Computed values

DFT (PBEsol) gives BaCd<sub>4</sub>La (F-43m) a lattice parameter a of 8.620 Å, a mass density of 7.529 g/cm³ and an average nearest-neighbour interatomic distance of 3.209 Å.
SevenNet-l3i5 (machine-learned potential) predicts that LaAs3O9 (C2221) has a bulk modulus B<sub>0</sub> of 50 GPa.
DFT (PBE) predicts that YNi4B (P6/mmm) (+3% uniaxial strain along [11-20]) has a calculated bandgap of 0.00 eV. Experimentally, unstrained YNi4B (P6/mmm) has a band gap of 0 eV (a metal, no gap).
SevenNet-0 (machine-learned potential) gives Sn<sub>2</sub>Si<sub>3</sub> (Cm) (-1% (001) biaxial strain) an elastic strain energy of 1.179 meV per atom and an average of the two in-plane principal stresses (tension taken as positive) of -0.719 GPa.